Computed values

We ran non-SCC DFTB (tight binding) on alpha-quartz SiO2 (P3221) (-1.5% biaxial strain in the (0001) plane, other dimensions held) and found that its energy relative to the unstrained cell is 1.361 meV/atom and its mean in-plane stress, positive in tension is -1.229 GPa.
As measured, CsAuI3 (I4/mmm) has an optical gap of 1.31 eV (distorted perovskite, optical reflectivity). When tetragonal CsAuI3 is calculated with GGA-PBE, the calculated band gap is 0.78 eV.
In the lab, InN (P63mc) shows a density of 7 g/cm³. We ran GGA-PBE on rock-salt indium(III) nitride (No. 225) and found that its lattice constant a is 4.699 Å, its density is 8.246 g/cm³ and its mean distance to the nearest neighbour is 2.350 Å.
When ScYAl2O6 (No. 123) is calculated with GGA-PBEsol, the electron effective mass is 0.66 m_e.
When GeSiO4 (No. 65) (uniaxially strained by -1.6% along [100]) is calculated with GGA-PBEsol, the longest distance from Si to its first shell of neighbours is 1.807 Å and the mean transverse strain is 0.221 %.
When PbGeCO (No. 156) is calculated with SevenNet-0 (machine-learned potential), the formation energy is 0.27 eV/atom.
When RbCaBr2I (No. 51) is calculated with r²SCAN+D4 (remark: doubtful), the hole mass (harmonic mean over directions) is 1.022 m_e.
We ran PBE+U on EuCo12B6 (No. 166) and found that its lattice constant a is 9.433 Å and its lattice constant c is 7.447 Å.
We ran GGA-PBE on SrAg2Si2 (I4/mmm) (at 1 GPa) and found that its change in volume is -1.343 %.
As measured, Te (hexagonal, P3121) has a bulk modulus of 23.02 GPa. We ran MACE-MPA-0 (machine-learned potential) on Te (Pmma) (remark: doubtful) and found that its bulk modulus is 42 GPa.
In the lab, unstrained ZrSSe (alloy, P-3m1) shows a band gap of 1.32 eV (optical absorption). We ran GGA-PBE on ZrSSe (Imma) (on the lattice of SnSSe) and found that its calculated band gap is 0.15 eV.
When PbSnSSe (No. 187) (pressurized to 0.5 GPa) is calculated with r²SCAN+rVV10, the change in volume is -3.435 %.
When InGaAlSb3 (P3m1) is calculated with GGA-PBEsol, the density is 5.206 g/cm³, the mean distance to the nearest neighbour is 2.685 Å, the lattice constant a is 4.412 Å, the lattice constant c is 21.82 Å and the mean distance from the Sb site to its 4 nearest neighbours is 2.712 Å.
When Ag2AlGaSe4 (No. 39) is calculated with GGA-PBE, the energy relative to the I-4 order is 46.97 meV/atom.
We ran PET-OMAD-S+D3(BJ) (machine-learned potential) on AlBN2 (P-4m2) and found that its volume is 7.9 Å³/atom.
We ran GGA-PBE on A15 V3Ir and found that its density of states within about 0.2 eV of the Fermi level is 0.661 states/eV per atom.